| formula | symmetry | system | experiment | method | remark | cell volume per atom [Å3/atom] |
|---|---|---|---|---|---|---|
| MgZnO2 | C2 | - | - | SevenNet-l3i5 (machine-learned potential) | - | 12.3 |
| nickel (Ni) | Fm-3m | -1.5% equibiaxial strain in (111) | unstrained Ni (Fm-3m): volume = 10.94 Å³/atom (diffraction) | DFT (PBEsol) | - | 10.1 |
| zirconium silicate (ZrSiO4) | F-43m | - | ZrSiO4 (I41/amd): volume = 10.88 Å³/atom (diffraction) | AM05 | - | 23.6 |
| Mn5CdSe | P4/mmm | +1.6% biaxial strain in the (001) plane | - | PET-OMat-S (machine-learned potential) | - | 16.3 |
| berthierite (FeSb2S4) | - | uniaxial strain ∥ [100]: -0.8% | unstrained FeSb2S4 (Pnma): volume = 21.77 Å³/atom (diffraction) | PET-OMat-S (machine-learned potential) | - | 20.3 |
| Sr2TiMnO6 | P4/mmm | - | - | CHGNet 0.3.0 (machine-learned potential) | not the ground state | 12.0 |
| Ge3PbC4 | P3m1 | - | - | GFN1-xTB (tight binding) | doubtful: it relaxed to a cell whose proportions differ from the given one's by over 8% | 17.7 |
| Bi3SbSe3Te3 | Cm | +3% equibiaxial strain in (001) | - | DFT-LDA | - | 30.8 |
| BaAu2 | P6/mmm | - | volume = 27.44 Å³/atom (diffraction) | PBE+D3 | - | 28.3 |
| WSSe | Cm | uniaxial strain ∥ [010]: -1.5% | - | GFN1-xTB (tight binding) | - | 17.6 |
| GeSi3C3Sn | P3m1 | at 2 GPa | - | GFN1-xTB (tight binding) | - | 13.7 |
| ordered Ba0.5Ca0.5ZrO3 | P4/mmm | at 6 GPa | - | DFT (PBE) | - | 14.1 |
| Ir2TlPb2 | P-3m1 | - | - | PET-OMat-S (machine-learned potential) | - | 22.6 |
| MoSeTe | P-6m2 | +0.75% equibiaxial strain in (0001) | - | DFT-LDA | - | 22.4 |
| CeC3O6H3 | R3m | +2% equibiaxial strain in (0001) | unstrained CeC3O6H3 (R3m): volume = 10.49 Å³/atom (296 K, diffraction) | DFT (PBEsol) | - | 10.4 |
| MnSnN2 | P3m1 | - | - | rev-vdW-DF2 | - | 14.7 |